First-principles data

crystal, symmetry, system, method, calculated energy gap [eV], lab value
MnNi3Ga2, P-3m1, +1.5% biaxial strain in the (0001) plane, HSEsol, 0.0, -
SrCaAu2Zn, Imm2, -, DFT-PBEsol, 0.0, -
SrSe3, Pc, -, r2SCANh+SOC, 1.3, -
AsF3 (arsenic trifluoride), Ama2, -, B3PW91, 7.2, -
PdCu2, C2/m, -, DFT-HSE06, 0.0, -
LaSi2 (lanthanum disilicide), I41/amd, cell parameters taken from YSi2, HISS, 0.0, "unstrained LaSi2 (I41/amd): band gap = 0 eV (a metal, no gap)"
CsGeSbI6, P312, at 4 GPa, DFT-r2SCAN, 2.2, -
MgHfPd2, Cmmm, -, HISS, 0.0, -
Sr2AgAuO4, C2/m, -0.5% isotropic strain within the (100) plane, DD-RSH-CAM, 2.2, -
NbIrCo2, P4/mmm, "(110) plane strained biaxially by +1.6%, remaining dimensions unchanged", DFT-HSE06, 0.0, -
In4SeS3, Cm, +0.5% biaxial strain in the (100) plane, r2SCAN50, 3.6, -
NaPS2, R3m, -, TASK, 1.1, -
TiSnTe4, I-4, -, DFT (LDA), 0.0, -
Sn3P4, P-43m, -, GW (G0W0 from HSE06), 1.6, -
Y4SbP2Se, P2/m, -, BEEF-vdW, 0.0, -
NbVAu8, Cmmm, -, DFT-HSE06, 0.0, -
Mo2IrSi3, P4/mmm, +1% isotropic strain within the (110) plane, LDA (VWN), 0.0, -
CdHg5S2Se4, P1, -, optB88-vdW, 0.0, -
CaBaSe2, R-3m, -, DD-PBE0, 3.0, -
AgAsSe, P-3m1, -, DFT-HSE06, 0.0, -
Zr2TaRu6Al3, Cmmm, cell parameters taken from Zr2TaRu6In3, DFT-HSE06, 0.0, -
BaZnCd, C2/m, -, r2SCAN+SOC, 0.0, -
RhAsS, P213, -, evGW0@PBEsol, 1.9, RhAsS (phase not stated): band gap = 1.2 eV
AlPS4 (aluminum thiophosphate), I-4, -2% isotropic strain within the (001) plane, M11, 8.3, -
MgCd3S3Se, P3m1, -1.2% biaxial strain in the (0001) plane, AM05, 1.0, -
YSc2In3TeS5, Cm, -, DFT-HSE06, 2.0, -
ZrMo2O8 (zirconium molybdate), P-3m1, -, SCAN0, 5.7, -
SrSe4, C2/c, -, OFR2, 0.5, -
Y3AsTe2, P-3m1, -0.75% isotropic strain within the (0001) plane, r2SCAN+SOC, 0.0, -
Mg2SeTe, R3m, -3.6% isotropic strain within the (0001) plane, GLLB-SC, 3.3, -
wurtzite zinc sulfide, -, "[0001], [11-20] shear strain component = +3%", mTASK, 4.2, unstrained ZnS (P63mc): band gap = 3.87 eV
Ga4Al3NP6, R3m, -, DFT-HSE06, 1.2, -